Computed values

Formula	Space group	Case	Functional	Remark	Result	experiment
AlGaIn2Te4	I-42m	-	WC	without LO-TO splitting	top optical phonon 322 cm-1	-
Ca3Mn2O5	Immm	-	r2SCAN+rVV10	-	volume 12.2 Å³/atom	-
CdHg5S4Te2	P3m1	uniaxial strain ∥ [11-20]: +1%	HISS	-	volume 28.3 Å³/atom	-
Si3Sn	P-4m2	-	vdW-DF-C09	-	volume 23.8 Å³/atom	-
Ag2InLaO4	P-3m1	-	DFT-LDA	-	lowest optical phonon at the zone centre (negative if imaginary) 26.98 cm⁻¹	-
CdMg4O5	I-4m2	+6.75% shear deformation between [001] and [100]	r2SCAN meta-GGA	-	static permittivity 6.6	-
Hf2Mo2V	R-3m	-	PET-MAD-S 1.6 (machine-learned potential)	-	elastic constant C44 58.49 GPa; Poisson's ratio (Hill average) 0.346; longitudinal speed of sound in a polycrystal 4.461 km/s; transverse speed of sound in a polycrystal 2.164 km/s; elastic Debye temperature 279.9 K	-
AlCu2S3SeTl	P1	-	evGW0@r2SCAN	-	theoretical band gap 0.56 eV	-
CuKNa4O2Se	P4/mmm	-	MACE-MPA-0 (machine-learned potential)	-	shear modulus (Hill average) 15.80 GPa; Young's modulus (Hill average) 40.64 GPa; elastic constant C11 61.46 GPa; elastic constant C12 21.87 GPa; elastic constant C13 14.54 GPa; elastic constant C33 60.66 GPa	-
As2BaHfO8	C2/m	fixed BaHfP2O8 cell	DD-r2SCANH	-	theoretical smallest direct gap 8.004 eV	-
AlO3Pb	P-31m	-	SCAN	-	theoretical smallest direct gap 0.412 eV	-
Hf3Si5C8	P3m1	-	r2SCAN meta-GGA	-	hole mass (harmonic mean over directions) 0.433 m_e	-
Br6InRbSn	P312	-	GGA-PBEsol	-	energy of formation -1.16 eV/atom	-
TiRh4Zn2Ga	P4/mmm	-	HSE06 hybrid DFT	-	density of states within about 0.2 eV of the Fermi level 0.156 states/eV per atom	-
Al5As4Sb	I-4	uniaxial strain ∥ [001]: +1.6%	r2SCAN meta-GGA	-	mean transverse strain -0.502 %	-
Mg5O2Te3	I-4m2	-	rMS-RPBEl	-	volume 23.3 Å³/atom	-
Al3Hf2Pd	R-3m	-	MACE-MPA-0 (machine-learned potential)	-	volume 17.2 Å³/atom	-
MoN	P6_3/mmc	uniaxial strain ∥ [0001]: +0.5%	r2SCAN meta-GGA	-	lattice constant a 2.842 Å; lattice constant c 11.45 Å; density 9.120 g/cm³; mean distance to the nearest neighbour 2.158 Å; shortest distance from Mo to its first shell of neighbours 2.139 Å; longest distance from Mo to its first shell of neighbours 2.217 Å	unstrained MoN (hexagonal): density = 9.18 g/cm³ (theoretical (full) density)
HfSnSSe3	P3m1	at 1.5 GPa	r2SCAN+rVV10	-	lowest optical phonon at the zone centre (negative if imaginary) 25.87 cm⁻¹	-
AgCu2Ta	P4/mmm	-	GGA-PBEsol	-	density of states within about 0.2 eV of the Fermi level 0.641 states/eV per atom; mean Fermi velocity 4.959 10⁵ m/s; shear modulus (Hill average) 46.62 GPa; Young's modulus (Hill average) 127.6 GPa; elastic constant C11 222.9 GPa; elastic constant C12 123.5 GPa	-
AsCa2Li2P	P-4m2	-	r2SCAN meta-GGA	-	highest zone-centre vibration of the computed cell 349.9 cm⁻¹	-
F2LaS2Sb	Pmn2_1	-	DFT-LDA	-	volume 17.7 Å³/atom	-
CoFeVZn	F-43m	-	r2SCAN-L	-	energy of formation -0.10 eV/atom	-
Al4CoRu2	R-3m	uniaxial strain ∥ [11-20]: -1%	HSE06 hybrid DFT	-	density of states within about 0.2 eV of the Fermi level 0.281 states/eV per atom; energy relative to the unstrained cell 0.964 meV/atom; uniaxial stress, positive in tension -2.209 GPa	-
CTaV	R3m	-	mBEEF	-	density of states within about 0.2 eV of the Fermi level 0.725 states/eV per atom; mean Fermi velocity 2.742 10⁵ m/s; Drude plasma energy (mean over directions) 3.327 eV; Drude plasma energy (in the basal plane) 3.188 eV; Drude plasma energy (along c) 3.589 eV; resistivity times mean free path, ρλ (mean over directions) 13.53 10⁻¹⁶ Ω m²	-
Bi2Se2SnTe2	R3m	(0001) biaxial strain, ε = -1.6%	rVV10	without LO-TO splitting	top optical phonon 160 cm-1	-
F5Fr2Zn	P4/mmm	uniaxial strain ∥ [110]: -1%	GGA-PBEsol	without LO-TO splitting	top optical phonon 456 cm-1	-
HfPd2Sr	P4/mmm	-	MACE-MPA-0 (machine-learned potential)	-	energy of formation -0.64 eV/atom	-
Al2As3PSb2	R3m	-	r2SCAN meta-GGA	-	lowest optical phonon at the zone centre (negative if imaginary) -31.04 cm⁻¹	-
Ga2In2SSe3	R3m	-	DFT-LDA	-	energy of formation -0.53 eV/atom	-
face-centered cubic Pt	-	-	GGA-PBEsol	-	volume 15.0 Å³/atom	volume = 15.09 Å³/atom (diffraction)
Ta3B4	Immm	-	r2SCAN+SOC	-	energy of formation -0.82 eV/atom	-